DFT results

Calculations on the PdPtSi2(100) surface [Pmn21] (d_slab = 7.2 Å) with DFT (PBE) yield an average nearest-neighbor distance of 2.395 angstrom, an extent of the slab's atomic coordinates along the surface normal of 5.312 angstrom and a shortest interatomic distance d_min of 2.359 angstrom.
Calculations on the SnGeSTe(010) surface [Cm] (d_slab = 8.4 Å) with HSE06@PBE yield a calculated energy band gap of 1.32 eV.
With DFT (PBEsol), we obtain for a Sb_Ge center (site 2 of 3) in Si5C2Ge3 [Cm] (1 in every 9 substituted) a mean density of states in a window of roughly ±0.4 eV centred on EF of 0.140 states/eV per atom.
With DFT (PBE), we obtain for a neutral Al-on-Ga antisite (site 1 of 3) in Ru6Ga5Al [Pmmm] (24-atom cell) a mean density of states in a window of roughly ±0.4 eV centred on EF of 0.793 states/eV per atom.
Calculations on the NbTi2N3(001) surface [I4/mmm] (d_slab = 19.4 Å) with DFT (PBEsol) yield a mean density of states in a window of roughly ±0.2 eV centred on EF of 0.439 states/eV per atom.
With PBEsol+D3(BJ), we obtain for the Zn3Cd2S5(11-20) surface [R3m] (d_slab = 7.8 Å) a specific surface energy of 0.71 J m-2.
With DFT (r2SCAN), we obtain for the (100) surface of GaAl4P5 [I-4m2] (5.8 Å film) (remark: doubtful: it includes the strain energy of another functional's geometry) a specific surface energy of 1.08 J m-2.
Calculations on a sheet of SnNbS4 with DFT (PBEsol) (remark: doubtful: the cell and its end members may not have kept one structure) yield a ΔE_mix vs. isostructural 2D SnS2 and 2D NbS2 of 77.97 meV per atom.
With DFT (r2SCAN), we obtain for Al2In3Sc2N7 [R3m] a heat of formation of -0.92 eV per atom.
With DFT (PBEsol), we obtain for ZnMgO2 [Pmc21] a V/N of 11.8 A^3/atom.
With DFT (PBEsol), we obtain for the Mo3Nb2(110) surface [I4/mmm] (d_slab = 4.5 Å) a specific surface energy of 2.88 J m-2.
With EAM (force field), we obtain for the MoSi2-type AlAu2(001) surface [I4/mmm] (d_slab = 17.4 Å) a specific surface energy of 1.40 J m-2.
With DFT (PBE), we obtain for MoTa2VO8 [Cm] a mean density of states in a window of roughly ±0.4 eV centred on EF of 0.300 states/eV per atom, a spin polarization around the Fermi energy of -0.39 % and a highest spin magnetic moment among all atomic sites of 1.528 μB.
Calculations on ZrSiC2 [P63mc] with DFT (r2SCAN) yield a heat of formation of -0.11 eV per atom.
With DFT (PBE), we obtain for a Ge_Al center in AlGaNP [R3m] (1 in every 7 substituted) a mean density of states in a window of roughly ±0.4 eV centred on EF of 0.117 states/eV per atom.
Calculations on a Pb_Pt center in CaF2-type Ga2Pt (1 in every 8 substituted) with r²SCAN+rVV10 (remark: doubtful: it includes the strain energy of another functional's geometry) yield an energy of substitution of 2.47 eV.
Calculations on the anatase TiO2(110) surface [I41/amd] (d_slab = 6.7 Å) with MACE-MPA-0 (machine-learned potential) yield a specific surface energy of 1.17 J m-2. In the lab, TiO2 (anatase, I41/amd) shows a mean surface energy of 0.7 J/m².
With rVV10, we obtain for AsSbSe3 [Pnma] a calculated widest band gap in the vicinity of the Fermi level of 0.340 eV and a calculated occupied-unoccupied gap of 0.340 eV.
Calculations on the InSc2N3(110) surface [I4/mmm] (d_slab = 6.9 Å) with DFT-LDA yield a calculated energy band gap of 1.10 eV.
Calculations on GaIn2Sc3N6 [P2/m] with DFT (r2SCAN) (remark: doubtful: it includes the strain energy of another functional's geometry) yield a formation energy referenced to the P2/m phases of ScInN2 and ScGaN2 of 26.10 meV per atom.
With PBE+D3(BJ), we obtain for a V_S⁰ center in BiAgS2 [R-3m] (relative to the pure elements, supercell of 28 atoms) (remark: doubtful: it includes the strain energy of another functional's geometry) a formation energy E_f of 1.99 eV.
Calculations on TlLi3Te3 [Pm-3m] with revPBE yield a bulk modulus B of 23 GPa.
Calculations on the (010) surface of SnGeO4 [Cmmm] (9.8 Å film) with DFT (r2SCAN) yield a calculated energy band gap of 1.39 eV.
Calculations on cubic WC with DFT (PBEsol) yield a V/N of 10.3 A^3/atom. Experimentally, WC (P-6m2) has a volume of 10.38 Å³/atom (diffraction).